1. TiPd2Ir [Fm-3m]: PET-OMAD-S (machine-learned potential) volume 15 Å³/atom
2. TiVNbN3 [P3m1]: DFT-PBE volume 10 Å³/atom
3. WNbS3Te [P3m1], +0.8% biaxial strain in the (0001) plane: PBE+D3(BJ) volume 19 Å³/atom
4. Nb2AsP [Cm], -3% uniaxial strain along [100]: PET-MAD-S 1.6 (machine-learned potential) volume 17 Å³/atom
5. SrAl2ZrO6 [Imm2], at 1.5 GPa: CHGNet 0.3.0 (machine-learned potential) volume 11 Å³/atom
6. Ge2SbGaS5 [P3m1]: rev-vdW-DF2 volume 21 Å³/atom
7. Ru5Mo3 [R32]: PET-OMat-S (machine-learned potential) volume 15 Å³/atom
8. ZrHfCN [R3m]: PET-OMAD-S (machine-learned potential) volume 12 Å³/atom
9. rock-salt tin telluride: DFT-PBE volume 33 Å³/atom; vs lab value: volume = 31.45 Å³/atom (diffraction)
10. spinel cobalt chromite: DFT-PBEsol volume 10 Å³/atom; vs lab value: volume = 10.34 Å³/atom (diffraction)
11. cubic ZrO2 [Fm-3m]: DFT-PBEsol volume 11 Å³/atom; vs lab value: volume = 10.99 Å³/atom (diffraction)
12. zinc-blende GaN [F-43m]: MACE-MPA-0 (machine-learned potential) volume 12 Å³/atom; vs lab value: GaN (P63mc): volume = 11.52 Å³/atom (diffraction)
13. H2CdO2 [Cm], -2% uniaxial strain along [100]: DFT-PBEsol volume 10 Å³/atom; vs lab value: unstrained H2CdO2 (Cm): volume = 9.85 Å³/atom (diffraction)
14. Fe2Co3Ag3 [P4mm], +1.5% uniaxial strain along [001]: PET-OMat-S (machine-learned potential) volume 14 Å³/atom
15. rock-salt sodium fluoride, at 8 GPa: MACE-MPA-0 (machine-learned potential) volume 11 Å³/atom; vs lab value: NaF (Fm-3m) at ambient pressure: volume = 12.44 Å³/atom (303 K, diffraction)
16. PbAl2HfO6 [I-42m], at 5 GPa: PET-MAD-S 1.6 (machine-learned potential) volume 10 Å³/atom
17. hexagonal lanthanum oxide [P-3m1]: PBE+D3(BJ)-ATM volume 16 Å³/atom; vs lab value: La2O3 (Ia-3): volume = 18.62 Å³/atom (diffraction)
18. rutile titanium dioxide: SevenNet-0 (machine-learned potential) volume 11 Å³/atom; vs lab value: volume = 10.38 Å³/atom (diffraction)
19. Ga4PAs2Sb [I-42m]: PET-OMAD-S (machine-learned potential) volume 23 Å³/atom
20. BiAlO3 [R3]: SevenNet-0 (machine-learned potential) volume 12 Å³/atom
21. Cs2TaNbO6 [Fm-3m]: DFT-r2SCAN volume 14 Å³/atom
22. α-titanium nitride bromide, -1.5% uniaxial strain along [001]: MACE-MPA-0+D3(BJ) (machine-learned potential) volume 18 Å³/atom; vs lab value: unstrained TiNBr (Pmmn): volume = 18.26 Å³/atom (diffraction)
23. GeSi3O8 [C2/m], -1% biaxial strain in the (100) plane: rigid-ion Morse (force field) volume 9 Å³/atom
24. CsNi3Sn3 [Pmmn]: DFT-PBE volume 21 Å³/atom